First-principles data

| Formula | Space group | Case | Theory | Remark | Result | measured |
|---|---|---|---|---|---|---|
| MgTa2O6 | P42/mnm | - | HSE06 | - | theoretical smallest valence-to-conduction band separation at the same k-point 4.48 eV | band gap 4.28 eV (absorption edge in optical transmission) |
| Ba5In4Te4S7 | Imm2 | - | HSE06 | - | theoretical smallest valence-to-conduction band separation at the same k-point 2.09 eV; calculated density 4.84 g cm⁻³; energy relative to competing phases -9 meV atom⁻¹ | band gap 2.13 eV (optical absorption edge) |
| MgGaAlS4 | I-4 | - | HSE06 | - | theoretical smallest valence-to-conduction band separation at the same k-point 4.26 eV | - |
| mullite-type Al₅O₉B | - | - | HSE06 | - | theoretical smallest valence-to-conduction band separation at the same k-point 6.84 eV; calculated density 2.94 g cm⁻³; energy relative to competing phases -12 meV atom⁻¹ | density 2.92 g/cm³ (ceramic, 99% dense) |
| LaMoO4 | P21/c | no spin | HSE06 | - | theoretical smallest valence-to-conduction band separation at the same k-point 1.63 eV; calculated density 6.23 g cm⁻³ | - |
| aluminum arsenite (AlAsO₃) | Pnma, no. 62 | - | HSE06 | - | theoretical smallest valence-to-conduction band separation at the same k-point 4.90 eV | - |
| TlHoTe2 | R-3m | - | HSE06 | 4f levels left out | theoretical smallest valence-to-conduction band separation at the same k-point 2.08 eV; theoretical SOC-corrected band gap 0.97 eV | - |
| AgAsO₃ | R3̄, no. 148 | - | HSE06 | - | theoretical smallest valence-to-conduction band separation at the same k-point 2.21 eV | - |
| Sn₃Se₃S | P2₁/m, no. 11 | - | HSE06 | - | theoretical smallest valence-to-conduction band separation at the same k-point 0.36 eV | - |
| CdCu₂SiTe₂Se₂ | Fmm2, no. 42 | - | HSE06 | - | theoretical smallest valence-to-conduction band separation at the same k-point 1.16 eV | - |
| SnTl₂O₃ | Pnma, no. 62 | - | HSE06 | - | theoretical smallest valence-to-conduction band separation at the same k-point 1.96 eV | - |
| Mg2ZnN2 | I4/mmm | - | HSE06 | - | theoretical smallest valence-to-conduction band separation at the same k-point 1.46 eV; calculated density 3.96 g cm⁻³; energy relative to competing phases 93 meV atom⁻¹ | - |
| AlHg₂AgS₄ | I4̄, no. 82 | - | HSE06 | - | theoretical smallest valence-to-conduction band separation at the same k-point 1.50 eV | - |
| SnBe₂SiP₄ | I4̄, no. 82 | - | HSE06 | - | theoretical smallest valence-to-conduction band separation at the same k-point 1.89 eV | - |
| indium monoxide (InO) | I4/mmm, no. 139 | - | HSEsol | - | theoretical smallest valence-to-conduction band separation at the same k-point 1.74 eV; theoretical SOC-corrected band gap 1.74 eV; calculated density 6.15 g cm⁻³; energy relative to competing phases 7 meV atom⁻¹ | - |
| TlHClF | Ima2 | - | HSE06+D3 | - | theoretical smallest valence-to-conduction band separation at the same k-point 3.89 eV; calculated density 5.07 g cm⁻³; energy relative to competing phases 35 meV atom⁻¹ | - |